Calculated properties

With DFT (LDA), we obtain for the 4H-germanium (0001) surface (19.7 Å film with H-terminated surfaces) an E_vac − E_F of 4.3 eV.
With DFT-PBEsol, we obtain for the PtNiGe2 (110) surface [Pmc2_1, No. 26] (12.4-Å-thick slab) an E_vac − E_F of 4.7 eV.
With DFT (LDA), we obtain for the Ba2IrO4 (001) surface [I4/mmm, No. 139] (19.6-Å-thick slab) an E_vac − E_F of 2.3 eV.
Calculations on the (0001) surface of hcp Au [P63/mmc] (21.9 Å film) with DFT-PBEsol (remark: doubtful: the k-mesh, or the interpolation on it, may be too coarse) yield an E_vac − E_F of 5.4 eV. In experiments on Au (fcc, Fm-3m), the work function is 5.13 eV (UPS).
With DFT-PBE, we obtain for the NbSiC2 (11-20) surface [P3m1, No. 156] (6.4-Å-thick slab) an E_vac − E_F of 4.2 eV.
With DFT (LDA), we obtain for the ZrTiSi2 (100) surface [Pmn2_1, No. 31] (9.2-Å-thick slab) an E_vac − E_F of 3.9 eV.
With DFT-PBEsol, we obtain for the (010) surface of Ti2TaMo3 [Cmmm] (6.9 Å film) an E_vac − E_F of 4.7 eV.
Calculations on the SrLa (11-20) surface [P-6m2, No. 187] (7.7-Å-thick slab) with DFT-PBEsol yield an E_vac − E_F of 2.7 eV.